{"compound": "Co4PtAl3", "space_group": "P4mm", "method": "r²SCAN", "magnetic moment [μB/atom]": 0.71}
{"compound": "Co2PtMn", "space_group": "Pmmm, no. 47", "method": "LDA", "remark": "not the ground state; doubtful", "density of states within about 0.2 eV of the Fermi level [states/eV per atom]": 1.401, "mean Fermi velocity [10⁵ m/s]": 2.627, "spin polarisation near the Fermi level [%]": -8.22, "shear modulus (Hill average) [GPa]": 160.0, "Young's modulus (Hill average) [GPa]": 399.9, "Poisson's ratio (Hill average)": 0.250}
{"compound": "Y6ScInN8", "space_group": "P2/m, no. 10", "system": "+1.6% axial strain along [100] at fixed cross-section", "method": "TM", "calculated smallest direct gap [eV]": 0.532}
{"compound": "Ni2AuZn", "space_group": "I4/mmm, no. 139", "system": "-2.25% (001) biaxial strain, out-of-plane dimension fixed", "method": "r2SCAN-L", "mean Fermi velocity [10⁵ m/s]": 3.176, "energy relative to the unstrained cell [meV/atom]": 15.02, "mean in-plane stress, positive in tension [GPa]": -8.400}
{"compound": "La2Rh4FeAs3", "space_group": "P-4m2", "method": "PET-OMat-S (machine-learned potential)", "volume [Å³/atom]": 18.5}
{"compound": "Ti5CoZn4", "space_group": "P4/mmm, no. 123", "method": "r²SCAN", "elastic constant C33 [GPa]": 154.8, "elastic constant C44 [GPa]": 19.03, "Poisson's ratio (Hill average)": 0.398, "longitudinal speed of sound in a polycrystal [km/s]": 5.274, "transverse speed of sound in a polycrystal [km/s]": 2.174, "elastic Debye temperature [K]": 298.9}
{"compound": "Mo4CrMn3", "space_group": "P4/mmm, no. 123", "method": "GGA-PBEsol", "remark": "doubtful", "volume [Å³/atom]": 13.1}
{"compound": "Li5MnPt6", "space_group": "Immm, no. 71", "system": "alternating spin-up and spin-down (110) planes", "method": "HSE", "remark": "doubtful: it includes the strain energy of another functional's geometry", "energy relative to the ferromagnetic start [meV per Mn atom]": -0.55}
{"compound": "C14H10Br2", "space_group": "P21/c, no. 14", "method": "r2SCAN+D3(BJ)", "volume [Å³/atom]": 11.1, "expt.": "volume 11.83 Å³/atom (293 K, diffraction)"}
{"compound": "KAuCl4 (potassium tetrachloroaurate)", "space_group": "C2/c, no. 15", "method": "GGA-PBEsol", "remark": "doubtful", "electron effective mass [m_e]": 3.81}
{"compound": "PdCo2B", "space_group": "Cmcm, no. 63", "method": "r²SCAN", "remark": "doubtful", "volume [Å³/atom]": 10.5}
{"compound": "InAlZnO4", "space_group": "R3m, no. 160", "method": "GGA-PBEsol", "volume [Å³/atom]": 11.2}
{"compound": "LiZn2GaO4", "space_group": "I-42m, no. 121", "method": "MACE-MPA-0 (machine-learned potential)", "shear modulus (Hill average) [GPa]": 47.39, "Young's modulus (Hill average) [GPa]": 124.3, "elastic constant C11 [GPa]": 140.7, "elastic constant C12 [GPa]": 89.23, "elastic constant C13 [GPa]": 95.99, "elastic constant C33 [GPa]": 142.7}
{"compound": "Li2Ge2Se3", "space_group": "C2/m, no. 12", "method": "r²SCAN", "median energy of the optical transitions [eV]": 3.088}
{"compound": "Ti4W5", "space_group": "P-3m1", "method": "r²SCAN", "bulk modulus [GPa]": 198}
{"compound": "Pb3Ge3Si2", "space_group": "R3m, no. 160", "system": "at the lattice parameters of Sn3Ge3Si2", "method": "r²SCAN", "mean distance to the nearest neighbour [Å]": 2.538, "mean distance from the Pb site to its 4 nearest neighbours [Å]": 2.733}
{"compound": "Sr3Sc2O6", "space_group": "I4/mmm, no. 139", "system": "shear strain of +4.5% between the [100] and [001] directions", "method": "GW (G0W0 from r2SCAN)", "calculated smallest direct gap [eV]": 4.083}
{"compound": "chalcopyrite silver aluminum sulfide", "system": "+2% (100) biaxial strain, out-of-plane dimension fixed", "method": "B1WC", "calculated band gap [eV]": 2.88, "expt.": "unstrained AgAlS2 (chalcopyrite, I-42d): band gap 3.13 eV"}
{"compound": "Cd2SeTe", "space_group": "P3m1, no. 156", "method": "HSE", "bulk modulus [GPa]": 44}
{"compound": "wurtzite-derived beryllium silicon nitride", "system": "+1.5% (001) biaxial strain", "method": "GGA-PBEsol", "electron effective mass [m_e]": 0.48}
{"compound": "C4Cl6", "space_group": "R-3m, no. 166", "system": "pressure: 4.5 GPa", "method": "rVV10", "volume [Å³/atom]": 17.7}
{"compound": "ZrTe3 (zirconium tritelluride)", "space_group": "P4/mmm, no. 123", "method": "LDA", "remark": "doubtful", "density of states within about 0.2 eV of the Fermi level [states/eV per atom]": 0.918, "mean Fermi velocity [10⁵ m/s]": 4.474}
{"compound": "Ta2CoCuAl4", "space_group": "R-3m, no. 166", "method": "GGA-PBEsol", "density of states within about 0.2 eV of the Fermi level [states/eV per atom]": 0.721}
{"compound": "GePb2", "space_group": "P-3m1, no. 164", "method": "LAK", "remark": "doubtful: it includes the strain energy of another functional's geometry", "formation energy [eV/atom]": 0.32}